First-principles data

orthorhombic TaO2F (tantalum dioxide fluoride) in Imma was studied in HSE06, where its theoretical widest gap near the Fermi level equals 4.123 eV and its theoretical gap between filled and empty levels equals 4.123 eV. In experiments on TaO2F (perovskite-type with empty A site, Pm-3m), the band gap is 4.1 eV (powder, diffuse reflectance).